Compound, Space group, System, Theory, Remark, Result, experiment
ordered ZnSe₀.₅S₀.₅, "Cm, monoclinic", -, r2SCAN, -, maximum phonon frequency at Γ (simulation cell) 316.2 cm⁻¹; ZnS–ZnSe mixing energy (P63mc endmembers as reference) 5.599 meV atom⁻¹, -
Pb₂Hf, "P4/nmm, tetragonal", -, HSE06, -, density of states N(E) averaged over approximately E_F ± 0.2 eV 0.557 states/eV per atom, -
ordered KNa₀.₂₅Li₀.₇₅S₀.₅Se₀.₅, "Fmm2, orthorhombic", -, PET-OMAD-S (machine-learned potential), -, cell volume per atom 23.6 Å3/atom, -
CuLi₄NBrCl, "Imm2, orthorhombic", "(010) biaxial strain, ε = +0.5%", r2SCAN, -, cell volume per atom 16.5 Å3/atom, -
RbK4F5, C2/m, -, r2SCAN, -, static dielectric constant 5.7, -
Hf2SnSSe5, Cm, -, rev-vdW-DF2, -, calculated band gap 0.00 eV, -
Ca₃GeN₃, "R3̄, rhombohedral", -, PET-MAD-S 1.6 (machine-learned potential), without LO-TO splitting, highest phonon wavenumber at q = 0 (without LO–TO splitting) 674 cm⁻¹, -
Al₃CoTa₂, "R3̄m, rhombohedral", -, HSE06, -, cell volume per atom 14.5 Å3/atom, -
Au₂La₂S₅O, "P1, triclinic", -, r2SCAN, doubtful, average high-frequency dielectric constant 8.424; n_∞ (orientational average) 2.902, -
ordered In₁.₅Ga₀.₅Ge₂O₇, "R3̄m, rhombohedral", -, rev-vdW-DF2, doubtful: it includes the strain energy of another functional's geometry, In₂Ge₂O₇–Ga₂Ge₂O₇ mixing energy (Fd3̄m endmembers as reference) -4.779 meV atom⁻¹, -
InGa3As4, Pmm2, +1% biaxial strain in the (010) plane, HSE06, without LO-TO splitting, highest phonon wavenumber at q = 0 (without LO–TO splitting) 262 cm⁻¹, -
PdCs₂Cl₆, "Fm3̄m, cubic", -, rSCAN, -, calculated lowest direct band-gap energy E_dir 1.599 eV, -
CrPt2Ni2, C2/m, on the lattice of WPt2Ni2, PBEsol, -, density of states N(E) averaged over approximately E_F ± 0.2 eV 1.342 states/eV per atom; electron spin polarization in an energy window around E_F 31.47 %; maximum local spin moment 1.433 μ_B, -
cubic ZrMnF₆, -, -, PET-OMat-S (machine-learned potential), -, cell volume per atom 18.0 Å3/atom, -
TaInO₄, "F4̄3m, cubic", -, PBEsol, without LO-TO splitting, highest phonon wavenumber at q = 0 (without LO–TO splitting) 999 cm⁻¹, "TaInO4 (P2/c): highest zone-centre phonon 829 cm⁻¹ (powder, Raman scattering)"
Pt₄Si, "I4/m, tetragonal", -, PBEsol, -, formation energy -0.25 eV atom⁻¹, -